Computed values

| Crystal | Space group | System | Method | Remark | Result | experiment |
|---|---|---|---|---|---|---|
| Mo3Re2S7Te3 | Cm, No. 8 | neutral missing sulfur atom (VS) (site 4 of 7), periodic cell with 30 atoms | HSE06 | - | calculated width of the largest electronic gap close to E_F 0.298 eV; calculated E_gap (HOMO-LUMO) 0.298 eV | - |
| CaRuGa2 | Pnma, No. 62 | (100) facet, 11.0 Å thick | r2SCAN-L | - | calculated bandgap energy 0.00 eV | - |
| In2Ga2AlAs5 | I-4m2 | Zn substituting for In, 1 in 6 | r²SCAN | - | lattice parameter a 4.090 Å; unit-cell edge length c 29.33 Å; ⟨d⟩ from the doped site to its 4 NNs 2.459 Å; per-atom volume change ΔV/V_0 -1.684 % | - |
| ordered Mg0.4Cd0.6S0.6Se0.4 | Imm2, No. 44 | (100) facet, 6.2 Å thick | HSE06 | - | ⟨d_NN⟩ 2.484 Å; height difference between the highest and lowest nuclei in the film 4.663 Å; minimum atomic pair distance r_min 2.384 Å | - |
| CdI2 | C2/m | - | rVV10 | doubtful: it relaxed to a cell whose proportions differ from the given one's by over 8% | average volume per atom 36.6 Å3/atom | CdI2 (P3m1): volume 35.48 Å³/atom (diffraction) |
| CsTiSeS2 | P-1 | (100) surface, 5.4 Å film | GAM | - | calculated bandgap energy 1.15 eV | - |
| ordered CuCd0.5Hg1.5GaSe4 | C2, No. 5 | - | PET-OMat-S (machine-learned potential) | - | average volume per atom 26.3 Å3/atom | - |
| Sc5Al3 | C2/m, No. 12 | germanium substituting for aluminum (GeAl) (next to 12 Sc), on 1 of 12 sublattice sites | PBEsol | doubtful: it relaxed to a cell whose proportions differ from the given one's by over 8% | substitutional energy -0.79 eV | - |
| Ta2Co3Si | P63/mmc, No. 194 | antimony substituting for silicon (SbSi), on 1 of 6 sublattice sites | r²SCAN | - | lattice parameter a 4.829 Å; unit-cell edge length c 7.567 Å; ⟨d⟩ from the doped site to its 6 NNs 2.494 Å; per-atom volume change ΔV/V_0 1.975 % | - |
| MgPt4Ni2Pd2 | Imm2, No. 44 | - | PBEsol | - | net magnetization 0.15 Bohr magnetons per atom | - |
| LaSc3Zn4 | P4/mmm, No. 123 | neutral native lanthanum interstitial (La_i), 32-atom cell, chemical potentials of the pure elements | r2SCAN+SOC | doubtful: it includes the strain energy of another functional's geometry | E_f 3.31 eV | - |
| La5Cu4Zn | P4/mmm, No. 123 | (101) facet, 10.6 Å thick | PBEsol | - | calculated bandgap energy 0.00 eV | - |
| RbGeF2Cl | P21/m, No. 11 | (010) facet, 15.0 Å thick | HSE06 | - | ⟨d_NN⟩ 2.139 Å; height difference between the highest and lowest nuclei in the film 15.11 Å; minimum atomic pair distance r_min 1.808 Å | - |
| Ga4N3P | I-42m, No. 121 | neutral missing phosphorus atom (VP), periodic cell with 32 atoms | r²SCAN | - | average outward relaxation of the first-neighbor shell around the defect -0.170 Å; maximum change in position of a host atom 0.173 Å | - |
| BaAu4As2 | C2/m, No. 12 | - | HISS | - | electronic DOS in a window of about ±0.2 eV centered on the Fermi energy 0.180 states/eV per atom | - |
| Ba3MoO6 | C2/m, No. 12 | (010) facet, 9.1 Å thick | r²SCAN | doubtful: the cells may differ in a second way, such as a distortion that only some of them made, so their differences needn't come from the stated change | γ_surf 0.87 J m⁻² | - |
| zircon-type ytterbium orthovanadate | - | - | HISS | doubtful: the run may have ended in a false, metastable or unconverged electronic or spin state | electronic DOS in a window of about ±0.4 eV centered on the Fermi energy 0.463 states/eV per atom; spin polarization P close to the Fermi level -100 % | - |
| 15R-silicon carbide | R3m, No. 160 | tin substituting for silicon (SnSi) (site 3 of 5), on 1 of 20 sublattice sites | LDA | doubtful: it includes the strain energy of another functional's geometry | substitutional energy 3.09 eV | - |
| VAu | P21/m, No. 11 | - | TASK | - | electronic DOS in a window of about ±0.2 eV centered on the Fermi energy 0.718 states/eV per atom; ⟨v_F⟩ 3.471 10⁵ m/s | - |
| Na3GaI4 | I4/mmm, No. 139 | (100) facet, 12.8 Å thick | HSE06 | - | ⟨d_NN⟩ 3.174 Å; height difference between the highest and lowest nuclei in the film 9.856 Å; minimum atomic pair distance r_min 3.117 Å | - |
| CaAg2Se2 | P-3m1, No. 164 | (11-20) facet, 4.3 Å thick | HSE06 | - | ⟨d_NN⟩ 2.659 Å; height difference between the highest and lowest nuclei in the film 2.459 Å; minimum atomic pair distance r_min 2.611 Å | - |
| CdSnZn2Te4 | I-4, No. 82 | (100) facet, 13.0 Å thick | HSE06 | doubtful: the cells may differ in a second way, such as a distortion that only some of them made, so their differences needn't come from the stated change | calculated bandgap energy 1.33 eV | - |
| As2Te5 | C2/m, No. 12 | neutral native tellurium interstitial (Te_i), 35-atom cell, Te-rich growth conditions | MS-B86bl | doubtful: it includes the strain energy of another functional's geometry | E_f 1.13 eV | - |
| Ta3W2Fe | P4/mmm | neutral Fe-on-Ta antisite (8-fold site), 24-atom cell | PBEsol | - | electronic DOS in a window of about ±0.4 eV centered on the Fermi energy 0.730 states/eV per atom; spin polarization P close to the Fermi level 23.97 %; total spin moment per cell 3.545 Bohr magnetons; largest on-site spin moment 1.490 Bohr magnetons | - |